Calculated properties

DFT (PBEsol) run on Mn₂CuIn in F4̄3m finished: mass per unit volume = 8.425 g cm⁻³, mean nearest-neighbor separation = 2.642 Å, lattice parameter a = 6.102 Å, average nearest-neighbor distance at the 8-coordinate Cu site = 2.642 Å
DFT (PBEsol) run on Cs₂BaZn₂Se₄ in C2/m finished: E_f = -1.2 eV atom⁻¹
vdW-DF3-opt1 run on Zr₃Rh₂Ga₄ in P6̄, at a pressure of 4 GPa finished: cell volume per atom = 17 Å3/atom
DFT (PBEsol) run on RbIF in I4/mmm finished: E_f = -1.9 eV atom⁻¹
DFT (PBEsol) run on Ta₃Ti₂W₃ in Immm, ε_[001] = -0.8%, uniaxial finished: cell volume per atom = 16 Å3/atom
hybrid DFT (HSE06) run on MgIrRuFeC in Pmmm (remark: not the ground state) finished: E_f = -0.2 eV atom⁻¹
PET-OMat-S+D3(BJ) (machine-learned potential) run on C₆Br₆ in P2₁/c finished: cell volume per atom = 22 Å3/atom
PBEsol+SOC run on TiTa₂Mo₅ in I4/mmm finished: DOS near EF (about ±0.2 eV) = 0.769 states/eV per atom
WC run on Y₂Ir₂Co in Immm, at a pressure of 15 GPa finished: cell volume per atom = 17 Å3/atom
EAM (force field) run on Fe₅PtPdNi in Amm2 finished: cell volume per atom = 12 Å3/atom
mBEEF run on VPt₂SSe₅ in P3m1 finished: magnetic moment = 0.1 μB per atom
DFT (PBEsol) run on D019 Fe₃Ge finished: cell volume per atom = 11 Å3/atom [experiment: volume 12.21 Å³/atom (diffraction)]
r2SCAN-L run on ZrTiPd2Si2 in R3m finished: harmonic mean of the directional hole effective masses = 0.738 mₑ, median optical transition energy E_med = 2.602 eV
hybrid DFT (HSE06) run on Pb3Hg4STe6 in R3m, on the lattice of Cd3Hg4STe6 (remark: doubtful: a control may not isolate what it is meant to, or may not be quite as described) finished: theoretical smallest direct gap = 0.454 eV
PBEsol+DMFT run on Ti₂W₁₀Al₃Cu in Fmm2, +1.5% biaxial strain parallel to (001) finished: theoretical electronic band gap = 0.0 eV
rev-vdW-DF2 run on In₂AlGa₃Se₆ in P1̄, P1̄ atomic arrangement with 40% mixed pairs finished: E_f = -0.5 eV atom⁻¹